crystal	space group	system	functional	remark	result	measured
NbGa	#11	-	rMS-RPBEl	-	computed band-gap energy 0.00 eV	-
Ta₄CuGa	#97	-	DFT-LDA	without LO-TO splitting	highest-frequency Γ mode without LO–TO splitting 299 cm-1	-
CsYSe2	R-3m	on the lattice of CsLaSe2	vdW-DF-C09	-	computed band-gap energy 2.06 eV	-
La₃Y	#221	-	DFT (PBEsol)	-	polycrystalline shear wave velocity 1.798 km s⁻¹; Θ_D (elastic) 184.1 K	La0.75Y0.25 (alloy, dhcp, P63/mmc): Debye temperature 170 K
Cu2Ga3	P-3m1	+2.25% uniaxial strain along [0001]	optB88-vdW	-	volume per atom 16.2 Å^3/atom	-
delta′-dititanium nitride	-	(001) plane strained biaxially by -1%	r2SCAN meta-GGA	-	(001) out-of-plane strain 0.583 %	-
SrMgZrPt₂	#119	-	BLYP	-	volume per atom 24.2 Å^3/atom	-
A15 V3Ge	Pm-3n	-1.5% uniaxial strain along [001], other dimensions held	TM	-	electronic density of states near the Fermi level (within about 0.2 eV) 1.468 states/eV per atom; strain energy E_s 3.804 meV/atom; uniaxial stress (+ tensile, − compressive) -6.148 GPa	-
FrRbSeS3	Cm	-	DFT (PBEsol)	-	density ρ 4.388 g/cm^3; average distance from each atom to its closest neighbor 2.559 Å; lattice parameter a 8.071 Å; lattice parameter b 4.561 Å; cell length c 10.03 Å; β (conventional cell) 97.33 °	-
BaHfP2	C2/m	-	DFT (PBEsol)	-	electronic density of states near the Fermi level (within about 0.4 eV) 0.222 states/eV per atom	-
ZrTiN2	R-3m	-	DFT (PBEsol)	-	resistivity–mean free path product in the basal plane 7.252 10⁻¹⁶ Ω m²; bulk resistivity × MFP, c direction 6.578 10⁻¹⁶ Ω m²; relative energy vs. the P6̄m2 polymorph -83.96 meV/atom	-
MnCoP₄	#10	in the MnRuP₄ lattice	r2SCAN+rVV10	-	electronic density of states near the Fermi level (within about 0.2 eV) 0.173 states/eV per atom; electron spin polarization in an energy window around E_F -51.13 %; maximum site-projected spin moment 0.823 μ_B	-
Ba₂HfPtO₆	#225	-	DFT (PBEsol)	-	E_f -2.54 eV per atom	-
ordered Hf₁.₇₅Zr₀.₂₅O	#8	-	DFT (PBEsol)	-	volume per atom 15.0 Å^3/atom	-
TaAgPtPd	#119	in the TaRhPtPd lattice	r2SCAN meta-GGA	-	phonon-limited basal-plane resistivity at 300 K 49.43 uOhm cm; ρ_ph(300 K) along c 102.3 uOhm cm; total EPC strength λ 0.915; electron mean free path (EMFP) at 300 K 3.739 nm	-
ZrNbVN₃	#164	-	SevenNet-l3i5 (machine-learned potential)	-	lowest optical phonon frequency at Γ (imaginary shown as negative) 67.96 cm-1	-
high-pressure hexagonal lithium carbonate	-	-	TASK	-	computed minimum vertical band gap 5.682 eV	Li2CO3 (C2/c): optical gap 7.5 eV (roughly, between 7.1 and 7.6 eV by the onset's assumed shape, at 295 K, by reflection electron energy loss spectroscopy)
Rb₂SrSnTe₄	#121	-	HSE12s	-	computed minimum vertical band gap 1.997 eV	-
Ag₂MnSbS₄	#121	-	DFT-LDA	-	electronic density of states near the Fermi level (within about 0.4 eV) 0.302 states/eV per atom; electron spin polarization in an energy window around E_F 40.87 %; maximum site-projected spin moment 3.807 μ_B	-
MgTaN₂	#141	-	DFT (PBEsol)	-	volume per atom 10.1 Å^3/atom	-
ordered Hg₀.₄Zn₀.₆S₀.₂Se₀.₈	#160	-	r2SCAN meta-GGA	-	volume per atom 24.6 Å^3/atom	-
InBiS3	Pnma	-	DFT (PBEsol)	-	polycrystalline shear wave velocity 1.690 km s⁻¹; Θ_D (elastic) 196.4 K	-
Cs₂LiAlCl₆	#225	(111) in-plane biaxial strain of +2.25%, no out-of-plane cell relaxation	vdW-DF-cx	-	computed band-gap energy 3.76 eV	-
PdAu₂Sn₄	#166	uniaxial [0001] strain of +3%, laterally clamped	r2SCAN+SOC	-	electronic density of states near the Fermi level (within about 0.2 eV) 0.407 states/eV per atom; strain energy E_s 7.242 meV/atom; uniaxial stress (+ tensile, − compressive) 3.246 GPa	-
PtAg₅	#10	-	EAM (force field)	-	highest Gamma-point phonon wavenumber of the calculated cell 195.1 cm-1	-
Sc₂GaP	#63	(001) in-plane biaxial strain of +1%, no out-of-plane cell relaxation	r2SCAN meta-GGA	-	average distance from each atom to its closest neighbor 2.569 Å; shortest Ga–X distance (X in the first shell) 2.523 Å; maximum distance from Ga to its first-shell neighbors 3.179 Å	-
HgZn₂S₂Te	#156	-	r2SCAN meta-GGA	-	volume per atom 24.4 Å^3/atom	-
La₂TeSeS	#10	-	DFT-LDA	doubtful	hole eff. mass (directional harmonic avg.) 0.653 m_e	-
monoclinic silicon arsenide	-	under 1.5 GPa	SCAN+rVV10	-	volume per atom 21.6 Å^3/atom	-
LuLiSTe	R-3m	-	PET-OMat-S (machine-learned potential)	without LO-TO splitting	highest-frequency Γ mode without LO–TO splitting 307 cm-1	-
Cu5Ge	R32	+2.4% biaxial strain in the (0001) plane, other dimensions held	r2SCAN meta-GGA	without LO-TO splitting	highest-frequency Γ mode without LO–TO splitting 227 cm-1	-
HfTiO6	Pm	-	DFT-LDA	doubtful	conduction-band effective mass 3.20 m_e	-